Computed values

[DFT-PBEsol] wolframite-type scandium niobate (space group P2/c), substitutional vanadium impurity at the Nb site, x_V = 12.5%: theoretical largest eigenvalue gap in the neighborhood of the Fermi level = 2.652 eV, theoretical energy gap between occupied and unoccupied states = 2.652 eV [experimental value: undoped ScNbO4 (monoclinic wolframite-type, P2/c): band gap 4.8 eV (powder, UV-vis diffuse reflectance)]
[DFT-r2SCAN] SrH2O2 (space group Pnma), K_Sr center, on 1 of 8 sublattice sites: theoretical largest eigenvalue gap in the neighborhood of the Fermi level = 4.701 eV, theoretical energy gap between occupied and unoccupied states = 0.000 eV
[mTASK] In5GaP4As2 (space group P-4m2), Va_In^× center (next to 4 As), 24 atoms per supercell: theoretical largest eigenvalue gap in the neighborhood of the Fermi level = 1.374 eV, theoretical energy gap between occupied and unoccupied states = 0.000 eV
[r2SCAN+rVV10] SrCuCrS3 (space group P21/m): theoretical largest eigenvalue gap in the neighborhood of the Fermi level = 0.481 eV, theoretical energy gap between occupied and unoccupied states = 0.481 eV
[DFT-HSE06] palladium selenite, H_O center (3-fold site) in a sheet, on 1 of 18 sublattice sites (remark: doubtful: it relaxed to a cell whose proportions differ from the given one's by over 8%): theoretical largest eigenvalue gap in the neighborhood of the Fermi level = 1.407 eV, theoretical energy gap between occupied and unoccupied states = 1.407 eV, M_tot per cell = 1 μ_B, largest local spin magnetic moment μ_spin = 0.362 μ_B
[DFT-r2SCAN] Hf3S3Se2Te, Te_S^× center in a sheet, 36 atoms per supercell: theoretical largest eigenvalue gap in the neighborhood of the Fermi level = 0.785 eV, theoretical energy gap between occupied and unoccupied states = 0.785 eV
[DFT-HSE06] BaSrHgSn (space group F-43m): theoretical largest eigenvalue gap in the neighborhood of the Fermi level = 0.503 eV, theoretical energy gap between occupied and unoccupied states = 0.503 eV
[r2SCAN+D3(BJ)] IrTe6I3 (space group R-3c), Cl_I center, on 1 of 12 sublattice sites: theoretical largest eigenvalue gap in the neighborhood of the Fermi level = 1.036 eV, theoretical energy gap between occupied and unoccupied states = 1.036 eV
[DFT-PBEsol] Bi2Ti4O11 (space group P-1), S substituting for O (site 5 of 6), 1 in 22 (remark: doubtful: the cell isn't fully relaxed): theoretical largest eigenvalue gap in the neighborhood of the Fermi level = 2.099 eV, theoretical energy gap between occupied and unoccupied states = 2.099 eV [experimental value: undoped Bi2Ti4O11 (monoclinic, C2/c): optical gap 3.24 eV (powder, UV-Vis diffuse reflectance)]
[DFT-PBEsol] LuAP (space group Imma), Ge_Al center, on 1 of 8 sublattice sites: theoretical largest eigenvalue gap in the neighborhood of the Fermi level = 4.609 eV, theoretical energy gap between occupied and unoccupied states = 0.000 eV
[DFT-HSE06] zinc metasilicate (space group Ibam), substitutional vanadium impurity at the Zn site, on 1 of 8 sublattice sites (remark: doubtful): theoretical largest eigenvalue gap in the neighborhood of the Fermi level = 3.007 eV
[DD-RSH-CAM] Cd5ZnSe5Te (space group Pmm2), Va_Cd^× center (site 3 of 5), 24 atoms per supercell: theoretical largest eigenvalue gap in the neighborhood of the Fermi level = 2.120 eV, theoretical energy gap between occupied and unoccupied states = 2.120 eV
[DFT-HSE06] Ge3Si (space group R3m), Pb_Ge center (site 4 of 12), on 1 of 36 sublattice sites: theoretical largest eigenvalue gap in the neighborhood of the Fermi level = 0.956 eV, theoretical energy gap between occupied and unoccupied states = 0.956 eV
[DFT-PBEsol] Ba3VO6 (space group Cmc21), Cs substituting for Ba (7-fold site), 16.7% Cs: theoretical largest eigenvalue gap in the neighborhood of the Fermi level = 2.430 eV, theoretical energy gap between occupied and unoccupied states = 0.058 eV
[BEEF-vdW] HNiOCl (space group Cm): theoretical largest eigenvalue gap in the neighborhood of the Fermi level = 1.012 eV, theoretical energy gap between occupied and unoccupied states = 1.012 eV
[DFT-HSE06] Cd5HgSe4Te2 (space group P3m1): theoretical largest eigenvalue gap in the neighborhood of the Fermi level = 0.562 eV, theoretical energy gap between occupied and unoccupied states = 0.562 eV
[DFT-HSE06] Cs2PdSeTe (space group Cm), Br_Te center, on 1 of 7 sublattice sites: theoretical largest eigenvalue gap in the neighborhood of the Fermi level = 0.992 eV, theoretical energy gap between occupied and unoccupied states = 0.992 eV, M_tot per cell = 1 μ_B, largest local spin magnetic moment μ_spin = 0.499 μ_B
[LC-ωPBE] In2Ga2STe5 (space group Cm) (remark: doubtful): theoretical largest eigenvalue gap in the neighborhood of the Fermi level = 5.323 eV, theoretical energy gap between occupied and unoccupied states = 5.323 eV
[DFT-HSE06] HgZn2SeTe2 (space group P1), Va_Te^× center (site 1 of 4), 24 atoms per supercell: theoretical largest eigenvalue gap in the neighborhood of the Fermi level = 1.097 eV, theoretical energy gap between occupied and unoccupied states = 1.097 eV
[HISS] PbCd3S4 (space group Pm): theoretical largest eigenvalue gap in the neighborhood of the Fermi level = 2.116 eV, theoretical energy gap between occupied and unoccupied states = 2.116 eV
[DFT-HSE06] tetragonal strontium hafnate (space group I4/mcm): theoretical largest eigenvalue gap in the neighborhood of the Fermi level = 5.722 eV, theoretical energy gap between occupied and unoccupied states = 5.722 eV [experimental value: SrHfO3 (cubic perovskite, Pm-3m): band gap 6.1 eV]
[DFT (LDA)] W3MoSe3Te5 (space group Cm): theoretical largest eigenvalue gap in the neighborhood of the Fermi level = 0.758 eV, theoretical energy gap between occupied and unoccupied states = 0.758 eV
[HSE06+D3(BJ)] In2GaSe3 (space group C2/m), Si substituting for In (next to 1 In and 3 Se), 1 in 12: theoretical largest eigenvalue gap in the neighborhood of the Fermi level = 1.528 eV, theoretical energy gap between occupied and unoccupied states = 0.000 eV
[DFT-HSE06] In3N2P (space group Cc), P_i^× center, 36 atoms per supercell: theoretical largest eigenvalue gap in the neighborhood of the Fermi level = 0.353 eV, theoretical energy gap between occupied and unoccupied states = 0.000 eV
[DFT-HSE06] Sc2GaAlN4 (space group I-4): theoretical largest eigenvalue gap in the neighborhood of the Fermi level = 3.994 eV, theoretical energy gap between occupied and unoccupied states = 3.994 eV
[DFT-HSE06] CdHg3SeTe3 (space group R3m), Br_Te center, on 1 of 12 sublattice sites: theoretical largest eigenvalue gap in the neighborhood of the Fermi level = 0.366 eV, theoretical energy gap between occupied and unoccupied states = 0.000 eV
[DFT-HSE06] Ca3Co2O6 (space group R-3c), Mn_Co center (site 1 of 2), on 1 of 8 sublattice sites: theoretical largest eigenvalue gap in the neighborhood of the Fermi level = 2.227 eV, theoretical energy gap between occupied and unoccupied states = 2.227 eV, M_tot per cell = 14 μ_B, largest local spin magnetic moment μ_spin = 3.092 μ_B [experimental value: Ca3Co2O6 (R-3c): band gap 1.35 eV (film, UV-visible absorption)]
[SCAN] SrCa2O3 (space group P-3m1): theoretical largest eigenvalue gap in the neighborhood of the Fermi level = 3.910 eV, theoretical energy gap between occupied and unoccupied states = 3.910 eV
[DSH] Cd4HgZn3Se8 (space group P3m1): theoretical largest eigenvalue gap in the neighborhood of the Fermi level = 1.503 eV, theoretical energy gap between occupied and unoccupied states = 1.503 eV
[evGW0@PBEsol] SbSe11Cl6 (space group P1), close dopant pair (remark: doubtful: the cells may differ in a second way, such as a distortion that only some of them made, so their differences needn't come from the stated change): theoretical largest eigenvalue gap in the neighborhood of the Fermi level = 1.043 eV, theoretical energy gap between occupied and unoccupied states = 1.043 eV
[DFT-HSE06] tolovkite (IrSbS) (space group P213): theoretical largest eigenvalue gap in the neighborhood of the Fermi level = 2.201 eV, theoretical energy gap between occupied and unoccupied states = 2.201 eV
[DFT-PBEsol] Cs3Y3Zn3BiSe8 (space group Cmcm), distant pair (remark: doubtful): theoretical largest eigenvalue gap in the neighborhood of the Fermi level = 1.056 eV